First-principles data

Within MACE-MPA-0 (machine-learned potential), Cu2GaScO4 (copper gallium scandium oxide) [No. 164] (on the lattice of Cu2GaAlO4) is found to have a bulk modulus of 222 GPa.

Within revPBE, rhombohedral LiNiO2 (+1.6% biaxial strain in the (0001) plane) is found to have a density of states within about 0.2 eV of the Fermi level of 0.588 states/eV per atom, a mean Fermi velocity of 1.562 10⁵ m/s, a spin polarisation near the Fermi level of 100 % and a largest spin moment on one atom of 0.794 μB.

Within DFT-PBEsol, Cr2MnSb3 (chromium manganese antimonide) [No. 164] (+0.5% biaxial strain in the (0001) plane) is found to have a magnetic moment of 1.34 μB per atom.

ScTaMgAs (scandium tantalum magnesium arsenide) [No. 59] (on the lattice of ScTaInAs) was studied in DFT-r2SCAN, where its density of states within about 0.2 eV of the Fermi level equals 0.561 states/eV per atom.

Within DFT-PBE, GaAl2NSb2 [Imm2] is found to have a volume of 22.3 Å³ per atom.

diaboleite (H4Pb2CuO4Cl2) (-1% biaxial strain in the (001) plane) was studied in DFT-PBEsol (remark: doubtful: the gap is so narrow that the bands may be inverted), where its hole mass (harmonic mean over directions) equals 2.355 m_e.

Within DFT-PBEsol, In2TeSe [No. 123] (at 1.5 GPa) is found to have a volume of 24.3 Å³ per atom.

Pb2ZrHfO6 [Cm] was studied in DFT-PBE (remark: without LO-TO splitting), where its highest zone-center phonon equals 696 cm⁻¹.

Within PET-MAD-S 1.6 (machine-learned potential), SnGe [P63mc] is found to have a formation energy of 0.03 eV per atom.

InGa3Al2Sb6 (indium gallium aluminum antimonide) [No. 156] was studied in DFT-PBE, where its volume equals 31.2 Å³ per atom.

B3 ZnO was studied in DFT-PBEsol (remark: doubtful: it includes the strain energy of another functional's geometry), where its energy relative to the P42/mnm structure equals -24.09 meV/atom.

Fe3RhN (iron rhodium nitride) [No. 221] was studied in DFT (LDA), where its magnetic moment equals 1.24 μB per atom. In the lab, it shows a saturation moment per atom of 1.66 μB (powder, saturation magnetisation).

Pb3HfTi2O9 (lead hafnium titanium oxide) [No. 25] was studied in SevenNet-l3i5 (machine-learned potential) (remark: without LO-TO splitting), where its highest zone-center phonon equals 704 cm⁻¹.

GeNiSi [No. 216] (on the lattice of CoNiSi) was studied in DFT-PBEsol (remark: without LO-TO splitting), where its highest zone-center phonon equals 358 cm⁻¹.

WS2 (tungsten sulfide) [No. 194] was studied in PBE+D3(BJ), where its volume equals 17.4 Å³ per atom. Experimentally, WS2 (P63/mmc) has a volume of 17.68 Å³/atom (diffraction).

Within DFT (LDA), alpha-Bi2Se3 (+3% biaxial strain in the (0001) plane) is found to have an energy relative to the unstrained cell of 13.41 meV/atom and a mean in-plane stress, positive in tension of 2.549 GPa.

Within DFT-PBE, TaNbCo6 intermetallic [No. 123] (-1.2% biaxial strain in the (100) plane) is found to have a volume of 11.8 Å³ per atom.

ZrTiO4 (zirconium titanium oxide) [No. 119] (+3% biaxial strain in the (001) plane) was studied in AM05, where its energy relative to the unstrained cell equals 18.37 meV/atom and its mean in-plane stress, positive in tension equals 7.682 GPa.

Ga4InP4As [No. 160] was studied in DFT-PBEsol, where its calculated band gap equals 0.82 eV.

NaI [Fm-3m] (-3% uniaxial strain along [111]) was studied in HSEsol, where its calculated band gap equals 4.54 eV. Experiment gives unstrained NaI (Fm-3m) a band gap of 5.9 eV (at an uncertain temperature).

SrPbTi2O6 (strontium lead titanium oxide) [No. 123] (+2.4% biaxial strain in the (001) plane) was studied in DFT-HSE06, where its calculated smallest direct gap equals 3.283 eV.

CO2 [P6222] was studied in r2SCAN+rVV10, where its calculated smallest direct gap equals 6.850 eV.

Within MACE-MPA-0 (machine-learned potential), TaW2Mo intermetallic [No. 10] (+1.5% biaxial strain in the (001) plane) is found to have an energy relative to the unstrained cell of 10.28 meV/atom and a mean in-plane stress, positive in tension of 6.497 GPa.

hcp Ir [P63/mmc] (at 5 GPa) was studied in GFN1-xTB (tight binding), where its volume equals 15.1 Å³ per atom. As measured, Ir (Fm-3m) at ambient pressure has a volume of 14.15 Å³/atom (diffraction).

CaZrAg2Pb2 [P-62m] was studied in DFT-PBE (remark: without LO-TO splitting), where its highest zone-center phonon equals 203 cm⁻¹.

Within GLLB-SC, Cd3Zn3S5Se [No. 156] is found to have an electron effective mass of 0.17 electron masses.

PbGe5 (lead germanide) [No. 4] (+1% biaxial strain in the (001) plane) was studied in DFT-PBEsol, where its mean in-plane stress, positive in tension equals 0.983 GPa.

Heusler AuCuZn2 [Fm-3m] was studied in DFT-PBE, where its volume equals 14.8 Å³ per atom. In experiments on AuCuZn2 (Fm-3m), the volume is 14.38 Å³/atom (diffraction).

Within RPBE, Hf2MnCo intermetallic [No. 107] (remark: doubtful: it includes the strain energy of another functional's geometry) is found to have an energy relative to the P4/mmm order with 33% unlike pairs of 10.10 meV/atom.

Within TPSS, FeMn2CSi [No. 123] is found to have a magnetic moment of 0.46 μB per atom.

B6O [No. 166] (-1.5% uniaxial strain along [0001]) was studied in DFT-r2SCAN (remark: doubtful), where its hole mass (harmonic mean over directions) equals 0.495 m_e.

Within PBE+D3(BJ), Cu3Ag3Sn2 intermetallic [No. 99] (-4.5% biaxial strain in the (001) plane) is found to have a density of states within about 0.2 eV of the Fermi level of 0.271 states/eV per atom.